formula & symmetry & system & theory & calculated bandgap [eV] & experimental value \\
\hline
chalcopyrite CuBS$_{2}$ & - & +2% equibiaxial strain in (110) & evGW0@r²SCAN & 2.6 & CuBS2 (I-42d): optical gap = 3.61 eV (at an unstated temperature, by diffuse reflectance, on a powder) \\
Cd$_{2}$SnGeAs$_{4}$ & I$\bar{4}$, tetragonal & - & rSCAN & 0.0 & - \\